LaInS2 (R-3m), pressure: 1.5 GPa / HSE06 / computed Eg (direct) 2.535 eV / hole effective mass (harmonic mean over directions) 0.329 m0
Sc2S2Se (R-3m) / HSE06+D3(BJ) / computed Eg (direct) 3.276 eV
Mg4CdZnS6 (P2/m), pressure: 8 GPa / LDA / computed Eg (direct) 1.600 eV
CaCdPH (P63mc), (0001) in-plane biaxial strain of +1% / LDA / computed Eg (direct) 1.092 eV
CBr2Se4 (Pna21), pressure: 0.5 GPa / HSE06+D3(BJ) / computed Eg (direct) 2.287 eV
Hg3Zn3Se4Te2 (P3m1), -3% [0001] uniaxial strain / HSEsol / computed Eg (direct) 0.507 eV
ordered Cd0.375Zn0.625Te (R3m) / HSE06 / computed Eg (direct) 1.669 eV
SeBr3 (Cm), pressure: 2 GPa / r²SCAN+D3(BJ) / computed Eg (direct) 1.583 eV
Hg2Be2SeTe3 (P3m1), (10-10) in-plane biaxial strain of +0.8% / HSEsol / computed Eg (direct) 0.265 eV
Hg4Zn3Te7 (R3m), R3m-type order, 29% pairs of dissimilar atoms / HSE06 / computed Eg (direct) 0.499 eV
AuAs3O6 (P2/m) / r²SCAN0 / computed Eg (direct) 2.873 eV
CsMg4SbP2 (P4/mmm) / HSE06 / computed Eg (direct) 1.699 eV / G_VRH 14.67 GPa / VRH Young's modulus 37.35 GPa / elastic tensor component C11 78.41 GPa / elastic tensor component C12 11.76 GPa / elastic tensor component C13 9.77 GPa
Bi6Se4S2Te3 (C2/m) / HSE06+D3 / computed Eg (direct) 1.547 eV / ΔE relative to the Cm configuration -0.095 meV/atom
Cd3BeS2Te2 (Pm) / PBEsol / computed Eg (direct) 0.363 eV
CuAg3Mo2Te8 (F222) / HSE06 / computed Eg (direct) 0.594 eV
Ruddlesden-Popper Ba2SnO4, +2% [110] uniaxial strain / r²SCANh / computed Eg (direct) 4.586 eV / optical transition energy (median) 9.989 eV
FrRb2VTe4 (I-42m) / SOGGA11 / computed Eg (direct) 0.991 eV
CdP2 (Pna21), (100) in-plane biaxial strain of +2% / HSE06 / computed Eg (direct) 2.167 eV / hole effective mass (harmonic mean over directions) 0.556 m0 / energy difference ΔE with respect to the unstrained lattice 5.145 meV/atom / direction-averaged in-plane stress σip (positive for tension) 1.929 GPa; vs expt.: unstrained CdP2 (P43212): band gap = 2.02 eV (single crystal, 293 K)
Ag2CdSnTeS2Se (Cm), -1.2% [010] uniaxial strain / HSE06 / computed Eg (direct) 0.769 eV / energy difference ΔE with respect to the unstrained lattice 0.630 meV/atom / uniaxial tensile stress (negative in compression) -0.569 GPa
MgZnPbTiO6 (R3), keeping the MgZnPbMnO6 lattice / r²SCAN+rVV10 / computed Eg (direct) 2.405 eV
C6H18AlCl3N2 (Pnma) / r²SCAN+D4 / computed Eg (direct) 6.661 eV
Ag2CdSnSTe3 (Cc) / mBJ / computed Eg (direct) 0.427 eV
ordered Cd0.75Zn0.25S (R-3m) / GW (G0W0@r²SCAN) / computed Eg (direct) 1.105 eV / optical transition energy (median) 5.581 eV
HfPtO4 (I41md) / sX-LDA / computed Eg (direct) 2.795 eV
CdSbO2F (P21/m), -1% [010] uniaxial strain / r²SCAN+D3(BJ) / computed Eg (direct) 2.529 eV
Na2ThAs2 (P-3m1), keeping the Na2ThP2 lattice / PBEsol / computed Eg (direct) 1.479 eV
BeZn3Se4 (P-43m), -1.5% uniaxial strain along [001] / DD-r²SCANH / computed Eg (direct) 3.352 eV
CaAu2GeS2Se2 (C2) / HSE06+D3 / computed Eg (direct) 2.208 eV / hole effective mass (harmonic mean over directions) 0.570 m0
LiKPb2Cl6 (R3) / LDA / computed Eg (direct) 3.478 eV
YOF (P63/mmc) / MS2 / computed Eg (direct) 4.344 eV; vs expt.: YOF (R-3m): band gap = 7.2 eV (powder)
NaTaF6 (R-3m) / HSE06 / computed Eg (direct) 8.411 eV / optical transition energy (median) 14.10 eV
SnCd2HgS4 (I-42m) / HSE06 / computed Eg (direct) 2.256 eV / optical transition energy (median) 5.720 eV